Simulation summary

When MgS (Fm-3m) is measured, the volume is 17.61 Å³/atom (diffraction). At the optB88-vdW level, niningerite (MgS) shows a volume per atom of 17.7 Å³ per atom.
According to GGA-PBEsol, InAlN2 (space group R-3m) (+2% (0001) biaxial strain) has an a of 3.137 Å, a cell length c of 15.16 Å, a ρ of 6.548 g/cm³, an average nearest-neighbour interatomic distance of 2.165 Å, a minimum first-shell coordination distance d_min of Al of 2.117 Å and a distance from Al to its farthest first-shell neighbor of 2.117 Å.
According to GGA-PBEsol, L11 PtCu (space group R-3m) (at 15 GPa) has a volume per atom of 12.7 Å³ per atom.
At the PET-MAD-S 1.6 (machine-learned potential) level, Sc2GaAlN4 (space group R3m) shows a polycrystalline shear modulus in the Voigt-Reuss-Hill approximation of 145.7 GPa, an aggregate Young's modulus Y (VRH) of 360.6 GPa, a second-order elastic constant C11 of 458.0 GPa, a second-order elastic constant C12 of 135.7 GPa, a second-order elastic constant C13 of 91.38 GPa and a second-order elastic constant C33 of 506.2 GPa.
At the LDA (VWN) level, B11 ZrAg (space group P4/nmm) (+2.4% uniaxial strain along [110]) shows a DOS within ~0.2 eV of EF of 0.574 states/eV per atom and an average vF of 4.651 10⁵ m/s.
According to GGA-PBEsol, fluorite-type AuAl2 has a compression modulus of 116 GPa.
According to GGA-PBEsol, SrCu2Sb2 (space group P-3m1) has a ΔHf of -0.30 eV atom⁻¹.
At the GGA-PBEsol level, GaYN2 (space group P-4m2) shows a calculated minimum vertical band gap of 1.746 eV.
At the PBE+D3(BJ) level, brucite-type H2CdO2 (-1% (0001) biaxial strain) shows a second-order elastic constant C33 of 60.17 GPa, a second-order elastic constant C44 of 18.11 GPa, an energy relative to the unstrained structure of 1.011 meV per atom, a mean in-plane stress (negative in compression) of -1.481 GPa and a Poisson's ratio (Voigt–Reuss–Hill average) of 0.301.
At the PBEsol+SOC level, CdO (space group Fm-3m) shows a DOS within ~0.2 eV of EF of 0.047 states/eV per atom.
At the PET-MAD-S 1.6+D3(BJ) (machine-learned potential) level, zinc-blende CdSe (space group F-43m) (+2.4% equibiaxial strain in (111), other strain components zero) shows an energy relative to the unstrained structure of 11.15 meV per atom and a mean in-plane stress (negative in compression) of 2.504 GPa.
Measurements on SiC (4H, P63mc) find an electron mobility of 1000 cm²/(V s) (along c, 298 K, light doping, 1e14 cm-3) and a hole mobility of 115 cm²/(V s) (298 K). Measurements on SiC (6H, P63mc) find an electron mobility of 400 cm²/(V s) (in the basal plane, donor doping 1e16 cm-3). Measurements on SiC (α, 6H, P63mc) find an electron mobility of 400 cm²/(V s) (298 K). At the PBEsol on HSE06 bands + spin-orbit coupling level, wurtzite SiC shows an electron mobility (directional average, 300 K) of 1573 cm2/V·s, a basal-plane electron mobility at 300 K of 1294 cm2/V·s, an electron mobility along the c axis at 300 K of 2129 cm2/V·s, a mean mobility of electrons parallel to the strained plane at T = 300 K of 1712 cm2/V·s, an out-of-plane electron mobility at 300 K under in-plane strain of 1294 cm2/V·s and a directionally averaged hole mobility at 300 K of 133.8 cm2/V·s.
According to GGA-PBEsol, Cu3In2GaO6 (space group C2/m) has a compression modulus of 144 GPa.
At the MACE-MPA-0 (machine-learned potential) level, Zr2HfCN2 (space group I4/mmm) shows a compression modulus of 266 GPa.
At the EAM (force field) level, Ag2CuAl (space group I-4m2) shows a second-order elastic constant C44 of 53.50 GPa, a Poisson's ratio (Voigt–Reuss–Hill average) of 0.361, an isotropic aggregate VP of 4.647 km/s, a polycrystalline shear wave velocity of 2.167 km/s and a Debye characteristic temperature from elastic data of 289.4 K.
According to r²SCAN, CsBr2F (space group P4/mmm) (+3% (001) biaxial strain) has a volume per atom of 35.3 Å³ per atom.
According to GGA-PBEsol, B2AsSb (space group R3m) has an a of 3.546 Å, a cell length c of 17.41 Å, a ρ of 5.738 g/cm³, an average nearest-neighbour interatomic distance of 2.116 Å, a minimum first-shell coordination distance d_min of B of 2.055 Å and a distance from B to its farthest first-shell neighbor of 2.275 Å.
At the HSE level, In2AlP2As (space group I-4m2) shows a calculated minimum vertical band gap of 1.738 eV.
According to PBE+D3, CuAu-ordered GaAlN2 (space group P-4m2) has a volume per atom of 11.0 Å³ per atom.
Experimentally, RbO3Cl (R3m) has a formation enthalpy of -392.4 kJ/mol (298 K). According to MS2, RbO3Cl (space group R3m) has a ΔHf of -0.67 eV atom⁻¹.
According to GGA-PBE, Cu2ICl (space group P-4m2) has a hole conductivity effective mass (directional harmonic mean) of 0.588 m0.
According to GFN1-xTB (tight binding), GeSi3 (space group P3m1) (under uniaxial strain of -1.5% in the [0001] direction) has a hole conductivity effective mass (directional harmonic mean) of 0.317 m0, an energy relative to the unstrained structure of 2.349 meV per atom and an axial stress under uniaxial loading (tensile positive) of -2.232 GPa.
When unstrained Y (α, P63/mmc) is measured, the electron–phonon coupling constant is 0.3. At the GGA-PBEsol level, hcp Y (-0.75% (11-20) biaxial strain) shows a λ of 0.684 and an electronic MFP λe (T = 300 K) of 2.183 nm.
According to GGA-PBEsol, AgSn (space group I41/amd) has a DOS within ~0.2 eV of EF of 0.359 states/eV per atom, an average vF of 10.52 10⁵ m/s, a second-order elastic constant C11 of 98.00 GPa, a second-order elastic constant C12 of 74.72 GPa, a second-order elastic constant C13 of 64.70 GPa and a second-order elastic constant C33 of 95.72 GPa.
Experimentally, Cu2HgI4 (I-42m) has a band gap of 1.96 eV (film, optical measurement). According to r²SCANh, Cu2HgI4 (space group P-42m) has a calculated minimum vertical band gap of 1.308 eV.
According to GGA-PBEsol, CaMg2Sb2 (space group P-3m1) has an effective mass of electrons of 0.29 m0.
At the PET-OMAD-S (machine-learned potential) level, Tl2Bi2TeSe3 (space group Cm) shows a polycrystalline shear wave velocity of 1.462 km/s and a Debye characteristic temperature from elastic data of 156.5 K.
According to GGA-PBE, SnSi3 (space group P3m1) (+2% (0001) biaxial strain) has a volume per atom of 24.7 Å³ per atom.
According to GGA-PBEsol, Ti2WAl5 (space group P4/mmm) has a ΔHf of -0.28 eV atom⁻¹.
At the EAM (force field) level, TaW2 (space group I4/mmm) (remark: without LO-TO splitting) shows a highest phonon wavenumber at q = 0 (without LO–TO splitting) of 183 1/cm.
In experiments on LiI (Fm-3m), the formation enthalpy is -1.41 eV/atom (single crystal, 298 K). At the PET-OMAD-S (machine-learned potential) level, LiI (space group Fm-3m) shows a ΔHf of -1.34 eV atom⁻¹.
At the SCAN level, RuCoSi2 (space group P4/mmm) shows a volume per atom of 11.2 Å³ per atom.